## Fe₅O₈ (100) surface (C2/m, monoclinic), 9.5 Å film
DFT (r2SCAN) results
net spin moment: 1.38 μB per atom

## Mn₃Fe₆PdNi₂ (P4mm, tetragonal), Ge_Ni (next to 8 Fe and 4 Mn), 1 in 8
BEEF-vdW results
remark: doubtful
total magnetic moment per cell: 108.9 μB

## LiRhS₂ (101̄0) surface (P3̄m1, trigonal), 12.4 Å film
DFT (r2SCAN) results
calculated direct band gap: 0.540 eV

## Cu2ZrS3 (C2/m)
DFT (PBEsol) results
enthalpy of formation: -0.92 eV/atom

## WSSe (Pnma, orthorhombic), 2D sheet, 2 layers
HSE06+D3(BJ) results
calculated Eg: 1.91 eV
experimental value: WSSe (P3m1): optical gap = 1.9 eV (film, 1 layer, 0 K, photoluminescence)

## CdAl₄P₄Se (R3m, rhombohedral), neutral V_P (site 3 of 4), 40-atom cell
DFT (r2SCAN) results
remark: doubtful: the moment doesn't fit the electron count, so bands are partly filled on this k-mesh
total magnetic moment per cell: 0.778 μB
maximum local spin moment: 0.076 μB

## KTi₃O₆ (P2₁/m, monoclinic)
hybrid DFT (HSE06) results
remark: doubtful: it includes the strain energy of another functional's geometry
enthalpy of formation: -2.95 eV/atom

## TiBrI₂ (Amm2, orthorhombic), Pb_Ti, 1 in 8
HSE06+D3(BJ) results
calculated largest energy gap near the Fermi level: 1.086 eV
calculated energy gap between occupied and unoccupied states: 1.086 eV